Computed values

formula	space group	system	theory	remark	calculated direct gap E_g^dir [eV]	expt.
chalcopyrite silver aluminum selenide	#122	-	HSE06	-	2.30	band gap 2.55 eV
orthorhombic strontium zirconate	#62	r2SCAN-optimized structure	QSGW with the vertex	-	6.87	-
InAlP2	#122	r2SCAN-optimized structure	B3LYP	-	2.95	Al0.5In0.5P (alloy, F-43m): smallest direct gap 2.69 eV (film, 5 K)
InSb2Se4Br	#12	-	revPBE+D3	-	1.05	band gap 1.35 eV (UV-vis diffuse reflectance)
Ga4SnS7	#7	r2SCAN-optimized structure	G₀W₀@r2SCAN	-	3.95	band gap 3.1 eV
rubidium titanyl arsenate	#33	-	BLYP	-	3.10	-
tetragonal rutile tin dioxide	-	r2SCAN-optimized structure	mTASK	-	2.77	band gap 3.54 eV (rutile, 298 K, direct)
RbCuZrSe3	#63	-	r2SCANh	-	1.05	band gap 0.95 eV (diffuse reflectance)
orthorhombic germanium monosulfide	-	-	HSEsol	-	1.59	smallest direct gap 1.6 eV (single crystal, room-temperature absorption)
manganese(II) bromide	#164	-	LDA	-	1.40	MnBr2 (P-3m1): band gap 5.1 eV (film, 2 layers, 1.7 K, scanning tunnelling spectroscopy)
zinc-blende cadmium sulfide	#216	-	r2SCANh	-	2.13	band gap 2.42 eV (sphalerite, 298 K)
CaTa4O11	#182	r2SCAN-optimized structure	G₀W₀@HSE06	-	5.97	band gap 4.5 eV (optical transmission)
aluminum chloride	#12	-	r2SCANh	-	6.84	-
orthorhombic zinc silicon nitride	-	-	rVV10	-	3.36	-
Ag7PbP3S12	#14	r2SCAN-optimized structure	G₀W₀@r2SCAN	-	2.81	-
barite-type barium chromate	-	-	rev-vdW-DF2	-	2.86	band gap 2.63 eV (powder, UV-visible diffuse reflectance)
MnGeO3	Pbca	-	PBE0	-	3.60	-
Sb2O3	Fd-3m	-	HSE06	-	4.66	Sb2O3 (orthorhombic, Pccn): optical gap 3.3 eV
wurtzite-derived Zn2PN3	-	r2SCAN-optimized structure	G₀W₀@r2SCAN, plus r2SCAN's shift by spin-orbit coupling	-	5.23	-
Hg2SO4	P2/c	-	vdW-DF3-opt2	-	2.66	-
Tl3VS4	I-43m	on the r2SCAN+rVV10 structure	DD-r2SCANH with spin-orbit coupling	-	2.87	optical gap 1.8 eV (optical transmittance edge)
BaHgS2	#26	-	B3LYP	-	2.35	-
zinc phosphorus trisulfide	#12	geometry from r2SCAN plus rVV10 nonlocal correlation	CAM-B3LYP	-	6.43	-
ceria (CeO2)	-	-	PBE0	-	4.55	smallest direct gap 3.37 eV (fluorite, powder, diffuse reflectance)
cesium metavanadate	#57	r2SCAN-optimized structure	HLE17	-	3.24	-
rhombohedral perovskite praseodymium aluminate	-	-	SCAN	4f levels left out	4.64	-
empressite (AgTe)	-	geometry from r2SCAN plus rVV10 nonlocal correlation	evGW0	-	0.85	band gap 0.73 eV (orthorhombic)
c-Zr3N4	I-43d	on the r2SCAN structure	GLLB-SC	-	1.93	band gap 1.6 eV (cubic (c-Zr3N4))
tetragonal thallium monoselenide	#140	geometry from r2SCAN plus rVV10 nonlocal correlation	HSE06	-	1.07	smallest direct gap 0.99 eV (in the basal plane, polarised optical measurement)
Mn5Si3O12 garnet	-	-	HSE06+D3	D3 may have made this false	2.91	-
BiPS4	Ibca	-	HSE06	-	2.48	-
enargite-type copper thiophosphate	-	r2SCAN-optimized structure	LC-ωPBE	-	7.28	-